PBE run on titanium tin oxide (TiSnO4) (No. 30), uniaxial [010] strain of -1.6% finished: longest O bond length in the first coordination shell = 2.230 Å, average transverse strain = 0.590 %
LDA run on V2SbAsS6 (Cm) finished: DOS within ~0.2 eV of E_F = 0.599 states/eV per atom, spin polarization P close to the Fermi level = 95.35 %, highest spin magnetic moment among all atomic sites = 1.663 μB
PBEsol run on calcium mercury antimonide (CaHg2Sb2) (No. 139), under an applied pressure of 4 GPa finished: atomic volume = 25.5 Å^3/atom
HSE06@PBE run on 2H β-gallium selenide, (0001) in-plane biaxial strain of +0.8% finished: calculated direct band gap = 1.394 eV; vs measured: unstrained GaSe (P63/mmc): smallest direct gap = 1.97 eV (powder, diffuse reflectance)
PBE+D3(BJ) run on SbTaS2Se2 (No. 187), uniaxial [11-20] strain of +1% finished: atomic volume = 21.9 Å^3/atom
PBE0 run on anatase-type ZrO2 (I41/amd) finished: calculated direct band gap = 6.607 eV; vs measured: ZrO2 (monoclinic, P21/c): smallest direct gap = 5.3 eV (electron energy loss spectroscopy)
MACE-MPA-0 (machine-learned potential) run on MgZnGeO4 (Imma) finished: atomic volume = 11.0 Å^3/atom
PET-OMAD-S (machine-learned potential) run on moissanite-6H (silicon carbide), input structure in space group P63mc finished: ΔE relative to R3m = -0.10 meV atom⁻¹
PBE+U run on cesium magnesium nickel fluoride (Cs4MgNi3F12) (No. 166) finished: formation energy per atom = -2.84 eV atom⁻¹
PBEsol run on TiNbNi3Al3 intermetallic (No. 160) finished: volumetric mass density = 6.135 g/cm³, mean nearest-neighbor separation = 2.464 Å, lattice constant a = 4.162 Å, c-axis length = 21.53 Å, average Nb-site bond length (14 nearest neighbors) = 2.800 Å
r2SCAN run on NaCl-type mercury selenide finished: atomic volume = 23.8 Å^3/atom; vs measured: HgSe (F-43m): volume = 27.98 Å³/atom (diffraction)
LDA run on hafnium chromium antimonide (HfCrSb2) (No. 164), (0001) in-plane biaxial strain of -1% finished: DOS within ~0.4 eV of E_F = 0.554 states/eV per atom, highest spin magnetic moment among all atomic sites = 2.903 μB, elastic strain energy = 1.066 meV atom⁻¹, mean in-plane normal stress in the tension-positive convention = -0.885 GPa